r2SCAN gives Ge3 Si1 in P-3m1, no. 164 a cell volume per atom of 22.1 Å^3/atom.

PET-OMat-S (machine-learned potential) predicts that Co1 Fe3 Ni3 in Cm, no. 8 (remark: without LO-TO splitting) has an ω<sub>max</sub>(Γ) of 284 cm-1.

r2SCAN predicts that CaCu5-type YCo<sub>5</sub> has a DOS near E<sub>F</sub> (about ±0.2 eV) of 1.220 states/eV per atom, a spin polarisation of the electronic states near the Fermi level of -77.96 % and a largest local magnetic moment (spin contribution) of 1.783 μB. When it is measured, the ordered moment is 1.72 μB (CaCu5 type, for Co, 3g site, neutron diffraction).

PBE predicts that P1 Pb2 Sc1 Te6 in Fm-3m, no. 225 (remark: doubtful: it includes the strain energy of another functional's geometry) has an enthalpy of formation of -0.02 eV per atom.

PBEsol gives Cu1 Gd1 Sn1 in P6<sub>3</sub>mc, no. 186 a calculated energy gap of 0.00 eV.

r2SCAN+rVV10 gives RuNiGeSi in P21/m a DOS near E<sub>F</sub> (about ±0.2 eV) of 0.306 states/eV per atom.

PBE predicts that Ni2Cr3CGe3 in P63/mcm has a cell volume per atom of 11.8 Å^3/atom.

PBEsol gives wurtzite AlN (-1.6% biaxial strain in the (10-10) plane) (remark: without LO-TO splitting) an ω<sub>max</sub>(Γ) of 734 cm-1. Experimentally, AlN (F-43m) has a highest zone-centre phonon of 646 cm⁻¹ (film, infrared spectroscopic ellipsometry).

LAK gives S1 Se3 Zr2 in C2, no. 5 (remark: doubtful: it includes the strain energy of another functional's geometry) an enthalpy of formation of -1.29 eV per atom.

PET-MAD-S 1.6 (machine-learned potential) gives TaMo2WAs6 in Cm a shear modulus (VRH average) of 69.71 GPa, an E<sub>VRH</sub> of 169.0 GPa, an isotropic Poisson ratio (VRH) of 0.212, a longitudinal sound speed in the polycrystalline material of 4.550 km s⁻¹, a transverse wave speed c<sub>T</sub> in a polycrystalline solid of 2.750 km s⁻¹ and a Debye characteristic temperature from elastic data of 344.6 K.

LDA gives Al1 As2 In5 P4 in Cm, no. 8 a cell volume per atom of 24.9 Å^3/atom.

PBE0 predicts that ScN in P63/mmc has a calculated smallest direct gap of 1.747 eV. In the lab, ScN (rock-salt, Fm-3m) shows a smallest direct gap of 2.1 eV.

LDA predicts that Cu2 Ni1 Sn1 in Cmcm, no. 63 (+1% biaxial strain in the (001) plane) has a cell volume per atom of 13.0 Å^3/atom. In experiments on unstrained Cu2 Ni1 Sn1 (Fm-3m), the volume is 13.26 Å³/atom (diffraction).

HSE06 gives Ca1 La1 O4 Sc1 in I4mm, no. 107 a calculated smallest direct gap of 3.963 eV.

optB88-vdW predicts that Ir1 O2 in P4<sub>2</sub>/mnm, no. 136 has a cell volume per atom of 10.9 Å^3/atom. Experimentally, it has a volume of 10.68 Å³/atom (diffraction).

PBEsol predicts that Cd4S2SeTe in Cm (-1% biaxial strain in the (001) plane) has a CBM effective mass of 0.07 m0.

PBE gives WMo2AlN4 in Cm (+2.25% biaxial strain in the (001) plane) a DOS near E<sub>F</sub> (about ±0.2 eV) of 0.375 states/eV per atom, a strain energy of 8.602 meV atom⁻¹ and an average in-plane stress (tensile positive) of 4.739 GPa.

PET-OMat-S (machine-learned potential) predicts that ScNbC2 in R-3m has an elastic stiffness coefficient c<sub>44</sub> of 165.2 GPa.

PBE gives Hf3 N5 Ti2 in R-3m, no. 166 (-2% uniaxial strain along [0001]) a DOS near E<sub>F</sub> (about ±0.2 eV) of 0.345 states/eV per atom, a strain energy of 4.602 meV atom⁻¹ and a uniaxial stress (tension positive) of -6.722 GPa.

MACE-MPA-0+D3(BJ) (machine-learned potential) gives Al1 As2 Ga2 Sb1 in Imm2, no. 44 an enthalpy of formation of -0.24 eV per atom.

PW91 predicts that PdCuSn8 in C222 (+2.4% uniaxial strain along [100], other dimensions held) has a DOS near E<sub>F</sub> (about ±0.2 eV) of 0.429 states/eV per atom.

r2SCAN predicts that Hf1 O8 Zr3 in C222, no. 21 (remark: doubtful) has a hole effective mass m<sub>h</sub>* harmonically averaged over directions of 1.194 m0.

PET-OMat-S (machine-learned potential) predicts that Co3 Cu2 Pt2 in I4/mmm, no. 139 has an enthalpy of formation of -0.06 eV per atom.

PBE gives Cd1 Te2 Zn1 in R3m, no. 160 (remark: doubtful: it includes the strain energy of another functional's geometry) an enthalpy of formation of -0.42 eV per atom.

MACE-MPA-0 (machine-learned potential) predicts that Sr2HfTiO6 in Amm2 (remark: without LO-TO splitting) has an ω<sub>max</sub>(Γ) of 778 cm-1.

AM05 gives Co1 Ir1 Ru1 in P3m1, no. 156 a net magnetic moment μ of 0.00 μB/atom.

PBE predicts that As2 In1 Tl1 in P4/mmm, no. 123 has an enthalpy of formation of 0.10 eV per atom.

MEAM (force field) predicts that Co1 Mn1 Ni2 in Pmm2, no. 25 has a cell volume per atom of 11.3 Å^3/atom.

HSE06@PBE gives Hf1 Mg2 O6 Sn1 in P4/mmm, no. 123 a calculated smallest direct gap of 2.733 eV.

PBEsol gives Ca1 O4 Sn3 in Cm, no. 8 (at 2 GPa) (remark: doubtful) a hole effective mass m<sub>h</sub>* harmonically averaged over directions of 1.058 m0.

GLLB-SC predicts that rutile SnO<sub>2</sub> in P4<sub>2</sub>/mnm, no. 136 (-0.75% biaxial strain in the (110) plane) has a CBM effective mass of 0.26 m0. In the lab, unstrained SnO2 (rutile, P42/mnm) shows an electron mass of 0.24 m_e.

PBEsol gives Fe3 O4 in Fd-3m, no. 227 (-1.6% biaxial strain in the (110) plane) (remark: not the ground state) a net magnetic moment μ of 0.86 μB/atom. As measured, unstrained Fe3 O4 (inverse spinel, Fd-3m) has a saturation moment per atom of 0.57 μB.